DFT results

According to HSE06+D3, monoclinic Pb2BF6Cl in Cm has a formation energy from the elements of -2.48 eV atom⁻¹. According to DFT (r2SCAN), hexagonal SnCdSm in P6_3/mmc has a formation energy from the elements of -0.65 eV atom⁻¹. According to r2SCAN+rVV10, NaTaTe2 in P31m has a formation energy from the elements of -0.62 eV atom⁻¹. At the DFT (r2SCAN) level, rhombohedral Th3KAs4 in R-3m shows a formation energy from the elements of -1.40 eV atom⁻¹. At the DFT (r2SCAN) level, tetragonal Ir2NpSi2 in I4/mmm shows a formation energy from the elements of -1.03 eV atom⁻¹. At the r2SCAN+rVV10 level, orthorhombic NbOBr2F in Cmcm shows a formation energy from the elements of -2.15 eV atom⁻¹. According to DFT (PBEsol), orthorhombic ReW2Si6 in Immm has a formation energy from the elements of -0.41 eV atom⁻¹. At the DFT (r2SCAN) level, Al3BO6 in P-1 shows a formation energy from the elements of -3.01 eV atom⁻¹. According to r2SCAN+rVV10, rhombohedral ThCs2B6O12 in R-3 has a formation energy from the elements of -2.82 eV atom⁻¹. At the DFT (r2SCAN) level, tetragonal Pa4Ce in P4/nmm shows a formation energy from the elements of 0.04 eV atom⁻¹. According to r2SCAN+rVV10, tetragonal TlOCl in P4/nmm has a formation energy from the elements of -0.82 eV atom⁻¹. At the DFT (r2SCAN) level, rhombohedral Al2Sr3Li3P2 in R3m shows a formation energy from the elements of -0.73 eV atom⁻¹. At the DFT (r2SCAN) level, cubic Al4HoLa in F-43m shows a formation energy from the elements of -0.53 eV atom⁻¹. According to hybrid DFT (HSE06), CaAl2Si2-type Mg2BaAs2 has a formation energy from the elements of -1.09 eV atom⁻¹. According to DFT (r2SCAN), tetragonal Ga2RbCsO4 in I-4 has a formation energy from the elements of -1.99 eV atom⁻¹. According to DFT (r2SCAN), tetragonal GaCa2ON in P4/nmm has a formation energy from the elements of -1.79 eV atom⁻¹. At the r2SCAN+rVV10 level, V2AlC MAX phase in P63/mmc shows a formation energy from the elements of -0.60 eV atom⁻¹. As measured, it has a formation enthalpy of -188 kJ/mol (give or take 0.037, at 298 K, from a reaction's equilibrium temperature). At the BEEF-vdW level, tetragonal Ga5CoNb in P4/mmm shows a formation energy from the elements of -0.17 eV atom⁻¹. At the DFT (r2SCAN) level, Ag3Mg2TaO6 in P6322 shows a formation energy from the elements of -2.02 eV atom⁻¹. According to DFT (r2SCAN), hexagonal ReTiP in P-62m has a formation energy from the elements of -0.89 eV atom⁻¹. According to DFT (r2SCAN), orthorhombic AlCu4Ca in Cmmm has a formation energy from the elements of -0.21 eV atom⁻¹. According to DFT (r2SCAN), tetragonal AlLiSi2N4 in I-4 has a formation energy from the elements of -1.36 eV atom⁻¹. At the DFT (r2SCAN) level, tetragonal ScCaGe in I4/mmm shows a formation energy from the elements of -0.73 eV atom⁻¹. According to DFT (r2SCAN), cubic Mg2Pm in Fd-3m has a formation energy from the elements of -0.13 eV atom⁻¹.